First-principles data

DFT (PBEsol) run on HgMgS4Zn2 in #160 finished: calculated bandgap = 0.89 eV
HSE12 run on Al3As4Ga2P in #44, under 2 GPa pressure finished: calculated bandgap = 2.24 eV
DFT (PBEsol) run on Au2CaMg2 in #139 finished: calculated bandgap = 0.00 eV
r2SCAN50 run on AlLuMgO4 in #74, +1% [010] uniaxial strain finished: calculated bandgap = 8.38 eV
SG4 run on Al2Ga2InN5 in #44 finished: calculated bandgap = 1.73 eV
AM05 run on GeMo3PtSi3 in #99, in the Ru3PtGeSi3 lattice finished: calculated bandgap = 0.00 eV
vdW-DF2 run on C4Hf2NbTa in #10 finished: calculated bandgap = 0.00 eV
r2SCAN+rVV10 run on BrCl3KNa2Tl in #6, (001) biaxial strain, ε_∥ = +3%, ε_⊥ = 0 finished: calculated bandgap = 4.08 eV
HSE06 hybrid DFT run on BaBi2O4 in #166 finished: calculated bandgap = 2.04 eV
PBE0 run on LaAlSe2 in P21, on the lattice of LaGaSe2 finished: calculated bandgap = 1.22 eV
HSE06 hybrid DFT run on Bi2GeIn4S in #121 finished: calculated bandgap = 0.00 eV
HSE06 hybrid DFT run on BiCaLi in #139, in the CaMgBi lattice finished: calculated bandgap = 0.00 eV
HLE17 run on AsCdGaS in #160, ε_biax = +2% in the (0001) plane finished: calculated bandgap = 0.73 eV
HSE06+D3(BJ) run on As3I4PTe4 in #156, +1.6% [1-100] uniaxial strain finished: calculated bandgap = 1.32 eV
HSE03+SOC run on AlRuSc2 in #225 finished: calculated bandgap = 0.00 eV
DFT-LDA run on Al3As2Sb in #156 finished: calculated bandgap = 0.69 eV
DFT-LDA run on O4SiSr2 in #139 finished: calculated bandgap = 4.03 eV
DD-r2SCANH run on Br6Ca2Pb in #12 finished: calculated bandgap = 5.48 eV
DD-r2SCANH run on NbO4Y in #141 finished: calculated bandgap = 6.74 eV; vs lab value: NbO4Y (monoclinic fergusonite, C2/c): band gap = 4.55 eV (powder, UV-vis diffuse reflectance)
AM05 run on Au2Ag8InSn in Cm finished: calculated bandgap = 0.00 eV
HSE06 hybrid DFT run on Ba2Cu2SSeTe in #8 finished: calculated bandgap = 1.83 eV
vdW-DF-cx run on CaMg3Se4 in #8, -2.4% [010] uniaxial strain finished: calculated bandgap = 2.66 eV
r2SCAN+SOC run on Br4HgIn2Pb in #12 finished: calculated bandgap = 1.27 eV
HSE06 hybrid DFT run on YNiAuZn in R3m, +1.5% biaxial strain in the (0001) plane finished: calculated bandgap = 0.00 eV
r2SCAN50 run on Ge2Si in #44 finished: calculated bandgap = 2.88 eV
HSE06 hybrid DFT run on ordered Sc0.5Al0.5N in #115 finished: calculated bandgap = 3.32 eV
M06 run on AgBaP in #187, -1.5% [0001] uniaxial strain finished: calculated bandgap = 1.39 eV
HSE06 hybrid DFT run on Be2Se3TeZn2 in #6 finished: calculated bandgap = 2.33 eV
BEEF-vdW run on Au2CaMgSi in #119, in the CaMgAu2Al lattice finished: calculated bandgap = 0.00 eV
HSE06 hybrid DFT run on ordered Cd0.25Hg0.75Te in #121 finished: calculated bandgap = 0.27 eV
DFT (PBEsol) run on Ca3O6W in #12, -1.5% [100] uniaxial strain finished: calculated bandgap = 3.13 eV; vs lab value: unstrained Ca3O6W (P21/c): band gap = 3.6 eV (powder, diffuse reflectance)
DFT (PBEsol) run on CrP in #109, in the VP lattice finished: calculated bandgap = 0.00 eV